Computed values

The (1 1 0) face of Ta4WRu (space group P4/mmm) (thickness t = 9.0 Å) was studied in optB88-vdW, where its mean density of states in a window of roughly ±0.2 eV centred on EF equals 0.848 states/eV per atom.
Within DFT (LDA), the (1 0 1) face of Ti4CoGe3 (space group I4/mcm) (thickness t = 11.0 Å) (remark: doubtful: it includes the strain energy of another functional's geometry) is found to have a surface energy of 2.08 J/m².
Within r²SCAN+D3(BJ), tin on the arsenic site (SnAs) in Rb2NaAs (space group P63/mmc) (on 1 of 8 sublattice sites) is found to have a substitution energy of 1.69 eV.
MgCu2SiS4 (space group I-42m) was studied in DFT-PBEsol, where its bulk modulus K equals 84 GPa.
Silicon on the arsenic site (SiAs) (site 3 of 6) in GaAl3B2As6 (space group P3m1) (on 1 of 24 sublattice sites) was studied in DFT-r2SCAN, where its substitution energy equals 2.23 eV.
RbBrF (space group I4/mmm) was studied in DFT (LDA), where its bulk modulus K equals 31 GPa.
A neutral vacant zirconium site (VZr) (site 1 of 2) in Zr3TiN4 (space group I4/mmm) (32-atom supercell, elemental reference states) was studied in DFT-HSE06 (remark: doubtful: it includes the strain energy of another functional's geometry), where its formation energy E_f equals 3.33 eV.
Within r²SCAN+D3(BJ), a neutral sulfur antisite on the selenium site (SSe) (next to 3 Pt) in Sn3PtS6Se2 (space group P3m1) (36-atom supercell, elemental reference states) is found to have a formation energy E_f of -0.12 eV.
Br substituting for B (5-fold site) in MgB4 (space group Pnma) (1 in 32) was studied in DFT-HSE06, where its substitution energy equals 5.69 eV.
TbSeO3Cl (space group Pnma) was studied in DFT-r2SCAN, where its maximum local spin moment equals 5.873 μB.
Sb2Se2Te (space group R-3m) was studied in HSE06+D3(BJ), where its computed widest band gap in the vicinity of the Fermi level equals 0.715 eV and its computed highest occupied to lowest unoccupied eigenvalue gap equals 0.715 eV.
Within WC, the (010) surface of Hf2ZrIn3 (space group Cmmm) (13.1 Å film) is found to have a computed bandgap energy of 0.00 eV.
Within MS-PBEl, tungsten on the vanadium site (W_V) in Hf2VN3 (space group P-3m1) (on 1 of 4 sublattice sites) (remark: doubtful) is found to have a mean density of states in a window of roughly ±0.4 eV centred on EF of 0.498 states/eV per atom.
La2PtPdAs2 (space group P-6m2) was studied in WC, where its computed bandgap energy equals 0.00 eV.
The (11-20) face of Sc2InS (space group R-3m) (thickness t = 3.5 Å) was studied in DFT (LDA), where its vacuum work function equals 3.73 eV.
Within DFT-PBEsol, the (11-20) face of Ti3TaC2N2 (space group R-3m) (thickness t = 7.6 Å) is found to have a mean density of states in a window of roughly ±0.2 eV centred on EF of 0.398 states/eV per atom.
Within HISS, tin on the silicon site (SnSi) in Mg2SiO4 (space group P-3m1) (25% Sn-doped) is found to have a computed widest band gap in the vicinity of the Fermi level of 6.202 eV and a computed highest occupied to lowest unoccupied eigenvalue gap of 6.202 eV. Experimentally, undoped Mg2SiO4 (forsterite, Pnma) has a band gap of 8.7 eV (300 K, normal-incidence specular reflectance).
Within r²SCAN+D3(BJ)-ATM, a neutral selenium antisite on the antimony site (SeSb) (site 3 of 4) in a sheet of Bi2Sb4SeTe8 (30-atom supercell, elemental reference states) (remark: doubtful: it includes the strain energy of another functional's geometry) is found to have a formation energy E_f of 1.26 eV.
Pd7SnGe2 (space group I4/mmm) was studied in PET-MAD-S 1.6 (machine-learned potential), where its cell volume per atom equals 16.2 A^3/atom.
Within DFT-HSE06, half-Heusler ScNiSb (space group F-43m) is found to have a computed bandgap energy of 0.40 eV. As measured, it has a band gap of 0.38 eV (Arrhenius fit of resistivity).
Within DFT-HSE06, arsenic on the phosphorus site (AsP) in Sr2CaP2O8 (space group R-3m) (on 1 of 8 sublattice sites) (remark: doubtful: it includes the strain energy of another functional's geometry) is found to have a substitution energy of 4.51 eV.
Within BLYP, Rb2CoF4 (space group I4/mmm) is found to have a net magnetization of 0.43 μB/atom.
Indium on the gallium site (InGa) in GaAl5 (space group P-6m2) (on 1 of 4 sublattice sites) was studied in DFT-PBEsol, where its substitution energy equals 0.50 eV.
Within DFT-r2SCAN, CaAu6Zn6 (space group C2/m) is found to have an a of 10.38 Å, a unit-cell parameter b of 9.305 Å and a c lattice constant of 5.176 Å.
Au substituting for Mg in Mg2CdZn2O5 (space group I-4m2) (1 in 10) was studied in DFT-HSE06 (remark: doubtful: it includes the strain energy of another functional's geometry), where its substitution energy equals 7.27 eV.
Lutetium on the platinum site (LuPt) (site 1 of 3) in PtS (space group P42/m) (on 1 of 16 sublattice sites) was studied in MS-PBEl (remark: doubtful: it includes the strain energy of another functional's geometry), where its substitution energy equals -2.59 eV.
Within DFT-PBEsol, the (1 0 0) face of Gd2Au2Sn (space group P4/mbm) (thickness t = 3.9 Å) (remark: doubtful) is found to have a mean density of states in a window of roughly ±0.2 eV centred on EF of 1.550 states/eV per atom.
The (100) surface of Au2Ag3Zn6 (space group C2/m) (6.2 Å film) was studied in r²SCAN+SOC (remark: doubtful), where its vacuum work function equals 4.29 eV.
A neutral indium antisite on the copper site (InCu) in MgTiCu4In2 (space group P4/mmm) (32-atom supercell, elemental reference states) was studied in PET-OMat-S (machine-learned potential), where its formation energy E_f equals 1.26 eV.
Within DFT-r2SCAN, BaNiO2 (space group Cmcm) is found to have an a of 5.707 Å, a unit-cell parameter b of 9.255 Å, a c lattice constant of 4.749 Å, a ρ of 6.038 g/cc, a mean nearest-neighbour distance of 2.081 Å and a shortest interatomic contact of 1.875 Å. Measurements on it find a = 5.735, b = 9.19, c = 4.755 Å (diffraction, on the paper's own axes).
HfZrBi (space group I4mm) was studied in DFT-PBEsol, where its mean density of states in a window of roughly ±0.2 eV centred on EF equals 0.897 states/eV per atom and its mean Fermi velocity ⟨vF⟩ equals 3.007 10⁵ m/s.
Within HSE03, the (1 1 0) face of NiAu3 (space group P4/mmm) (thickness t = 6.1 Å) is found to have a computed bandgap energy of 0.00 eV.